We ran PBE on a (001)-oriented baddeleyite-type titanium(IV) oxide surface (film thickness 7.5 Å) and found that its E_vac − E_CBM is 4.83 eV. When TiO2 (phase not stated) is measured, the electron affinity is 3.9 eV.

When an ultrathin sheet of diantimony triselenide (Pnma, no. 62) (2-layer-thick film) is calculated with PBE+D3(BJ), the E_vac − E_CBM is 4.20 eV. In the lab, Sb2Se3 (Pnma) shows an electron affinity of 4.15 eV.

When the (110) surface of zinc-blende SnC (F-43m) (10.8 Å film, hydrogen-capped) is calculated with LDA, the E_vac − E_CBM is 2.99 eV.

When the (0001) surface of beta-Si3N4 (P63/m) (4.4 Å film) is calculated with HSE06, the E_vac − E_CBM is 4.17 eV. As measured, Si3N4 (amorphous) has an electron affinity of 2.1 eV.

We ran HSE06@PBE on a (010)-oriented M'-yttrium orthotantalate surface (film thickness 16.6 Å) and found that its E_vac − E_CBM is 2.82 eV.

We ran PBE on a (10-10)-oriented Sc₂AlN₃ surface (P-3m1, no. 164) (film thickness 13.4 Å) and found that its E_vac − E_CBM is 3.03 eV.

When a (101)-oriented Zn₂GeS₄ surface (I-42m, no. 121) (film thickness 9.3 Å) is calculated with PBE, the E_vac − E_CBM is 3.61 eV.

We ran PBE+D3(BJ) on the (0001) surface of α-quartz GeO2 (P3121) (5.8 Å film) and found that its E_vac − E_CBM is 6.07 eV.

When a (010)-oriented hafnium zirconate surface (Pc, no. 7) (film thickness 5.0 Å) is calculated with HSE06@PBE, the E_vac − E_CBM is 3.20 eV.

We ran PBE on the (11-20) surface of InAlS3 (R3c) (12.7 Å film) and found that its E_vac − E_CBM is 4.92 eV.

When an ultrathin sheet of ScSbSe₂Te (R3m, no. 160) (1L nanosheet) is calculated with SCAN (remark: doubtful), the E_vac − E_CBM is 3.98 eV.

When a (11-20)-oriented InAlSbBi surface (R3m, no. 160) (film thickness 9.2 Å) is calculated with HSE06, the E_vac − E_CBM is 3.66 eV.

We ran HSEsol on a (10-10)-oriented wurtzite zinc monoxide surface (film thickness 11.2 Å) and found that its E_vac − E_CBM is 4.62 eV. Experiment gives it an electron affinity of 4.6 eV ((10-10) face).

When the (0001) surface of alpha-quartz SiO2 (P3121) (5.5 Å film) is calculated with PBE+D3, the E_vac − E_CBM is 4.87 eV. Experimentally, SiO2 (phase not stated) has an electron affinity of 0.9 eV.

When a (100)-oriented theta-aluminum(III) oxide surface (C2/m, no. 12) (film thickness 22.9 Å) is calculated with PBE+D3(BJ), the E_vac − E_CBM is 2.54 eV. Measurements on Al2O3 (phase not stated) find an electron affinity of 1.35 eV.

We ran PBE on the (001) surface of monoclinic GaAlO3 (C2/m) (11.1 Å film) and found that its E_vac − E_CBM is 4.89 eV.

We ran LDA on an ultrathin sheet of HfSSe (P3m1, no. 156) (5-layer-thick film) (remark: doubtful) and found that its E_vac − E_CBM is 5.35 eV.

When a (11-20)-oriented Zn₂SSe surface (R3m, no. 160) (film thickness 7.8 Å) is calculated with RPBE, the E_vac − E_CBM is 3.41 eV.

When a (010)-oriented Sr2PbO4-type dicadmium stannate surface (film thickness 9.9 Å) is calculated with HSE06@PBE, the E_vac − E_CBM is 5.12 eV.

We ran r2SCAN+D4 on a (11-20)-oriented MgZnSe₂ surface (P3m1, no. 156) (film thickness 6.2 Å) and found that its E_vac − E_CBM is 3.16 eV.

When a (11-20)-oriented hexagonal-diamond germanium surface (4.0 Å film with H-terminated surfaces) is calculated with SCAN, the E_vac − E_CBM is 2.55 eV.

When an ultrathin sheet of MgZnAsCl (P3m1, no. 156) (1L nanosheet) is calculated with r2SCAN+D3(BJ) (remark: doubtful), the E_vac − E_CBM is 2.56 eV.

When a (010)-oriented α-stannous sulfide surface (film thickness 8.1 Å) is calculated with HSE06@PBE, the E_vac − E_CBM is 3.86 eV. In the lab, SnS (Pnma) shows an electron affinity of 3.65 eV (single crystal, 300 K, XPS and IPES).

When the (11-20) surface of GaAlSb2 (R3m) (11.0 Å film) is calculated with rSCAN, the E_vac − E_CBM is 4.15 eV.